rhombohedral magnesium cyanamide (space group R3̄m), -1% equibiaxial strain in (112̄0) by r2SCAN -> atomic volume 10.7 Å³/atom
cubic Lu₃TlC (space group Pm3̄m) by LDA -> atomic volume 20.1 Å³/atom
tetragonal Hf₈NiPd (space group P4/mmm), ε_[110] = -2%, uniaxial by PBEsol -> atomic volume 19.4 Å³/atom
tetragonal Sr₂FeTaO₆ (space group P4/mmm), +3% equibiaxial strain in (001) by vdW-DF-cx (remark: doubtful) -> atomic volume 12.8 Å³/atom [experiment: unstrained Sr2FeTaO6 (P21/c): volume = 12.57 Å³/atom (diffraction)]
tetragonal YC2 (space group I4/mmm), +1% uniaxial strain along [110] by r2SCAN -> atomic volume 14.0 Å³/atom [experiment: unstrained YC2 (I4/mmm): volume = 13.95 Å³/atom (diffraction)]
D019 Co₃Mo by AM05 -> atomic volume 11.0 Å³/atom [experiment: volume = 11.69 Å³/atom (diffraction)]
triclinic Cr₄Al₁₁ (space group P1̄), 4 GPa by MACE-MPA-0 (machine-learned potential) -> atomic volume 14.2 Å³/atom
cubic La₆In₂N (space group Fm3̄m) by vdW-DF-cx -> atomic volume 28.7 Å³/atom
tetragonal TiPd₂ (space group I4/mmm) by r2SCAN -> atomic volume 15.3 Å³/atom
CoAgSn6 (space group R-3) by PBEsol -> atomic volume 23.6 Å³/atom
NO2 (space group P-1), at 4.5 GPa by rVV10 -> atomic volume 10.7 Å³/atom [experiment: NO2 (P21/c) at ambient pressure: volume = 13.54 Å³/atom (228 K, diffraction)]
InB4P2As3 (space group Imm2) by r2SCAN -> atomic volume 15.0 Å³/atom